Benchmark for berlinite (AlPO4)

Debye temperature
- calculated, r2SCAN: 496 K
- expt.: 492.5 K (α-quartz type, 298 K, from elastic constants, ultrasonic pulse)

C13
- calculated, r2SCAN: 13.3 GPa
- expt.: 14.6 GPa (experiment quoted from Sidek et al.)
- expt.: 13.1 GPa (berlinite, single crystal, approximately constant field)
- expt.: 9.6 GPa (experiment quoted from Chang)

C44
- calculated, r2SCAN: 44 GPa
- expt.: 42.9 GPa (berlinite, single crystal)
- expt.: 43.1 GPa (experiment quoted from Sidek et al.)
- expt.: 43.2 GPa (experiment quoted from Chang)

Electronic dielectric constant
- calculated, r2SCAN shifted to the HSE06 gap: 2.29
- calculated, HSE06: 2.28
- calculated, HSE06, on the structure from r2SCAN+rVV10: 2.32
- calculated, PBEsol: 2.408
- calculated, r2SCAN: 2.32
- calculated, LDA: 2.468
- expt.: 2.32 (in the basal plane, optical value quoted from Weber's handbook)

Transverse speed of sound
- calculated, r2SCAN: 3.57 km/s
- expt.: 3.55 km/s (α-quartz type, 298 K, Hill average from single-crystal constants, ultrasonic pulse)

C11
- calculated, r2SCAN: 67.7 GPa
- expt.: 64 GPa (berlinite, 298 K, constant electric field)
- expt.: 67 GPa (berlinite, single crystal, approximately constant field)
- expt.: 64.9 GPa (experiment quoted from Sidek et al.)

Lattice constant c
- calculated, r2SCAN: 10.97 Å
- calculated, LDA: 10.87 Å
- calculated, PBEsol: 11.03 Å
- expt.: 10.91 Å (C8, quartz type, form stable below 800 C)
- expt.: 10.96 Å (berlinite)
- expt.: 10.945 Å (berlinite (trigonal))
- expt.: 10.954 Å (298 K, X-ray powder diffraction)

C33
- calculated, r2SCAN: 88.6 GPa
- expt.: 87.2 GPa (berlinite, single crystal)
- expt.: 87.1 GPa (experiment quoted from Sidek et al.)
- expt.: 85.8 GPa (experiment quoted from Chang)
- expt.: 88.6 GPa (berlinite, single crystal)

Static dielectric constant
- calculated, PBEsol: 4.644
- calculated, r2SCAN: 4.49
- calculated, r2SCAN+rVV10: 4.6
- calculated, LDA: 4.776
- expt.: 4.62 (berlinite, single crystal, along c, unclamped)
- expt.: 4.73 (berlinite, single crystal, in the basal plane, unclamped)
- expt.: 4.6 (single crystal, along a, clamped (constant strain))

Shear modulus
- calculated, r2SCAN: 33 GPa
- calculated, r2SCAN+rVV10: 33 GPa
- expt.: 33 GPa (berlinite, 298 K, isotropic average, constant electric field)
- expt.: 33.02 GPa (α-quartz type, 298 K, Hill average from single-crystal constants, ultrasonic pulse)